At the DFT-r2SCAN level, La₂AuZnSi₂ (P6̄m2) (remark: doubtful: two programs disagree under PBEsol) shows a c-axis Drude plasma frequency of 1.110 eV. According to DFT-PBEsol, delafossite PdCoO₂ (remark: doubtful: two programs disagree under PBEsol) has a c-axis Drude plasma frequency of 0.353 eV and a ρ × λ parallel to the c axis of 1747 10⁻¹⁶ Ω m². In experiments on it, the plasma energy is 0.285 eV (along c, at room temperature, from a fit to reflectance spectra, on a single crystal). According to DFT-r2SCAN, D022 MoNi₃ (I4/mmm) (remark: doubtful) has a c-axis Drude plasma frequency of 2.514 eV. According to DFT-PBEsol, Pt2RhCu3 (P4/mmm) has a c-axis Drude plasma frequency of 4.836 eV, a ρ × λ (directional average) of 6.774 10⁻¹⁶ Ω m², a ρ0λ within the basal plane of 5.645 10⁻¹⁶ Ω m², a ρ × λ parallel to the c axis of 11.29 10⁻¹⁶ Ω m², a Poisson's ratio νH in the Hill approximation of 0.361 and a speed of sound (longitudinal, polycrystalline) of 4.650 km/s.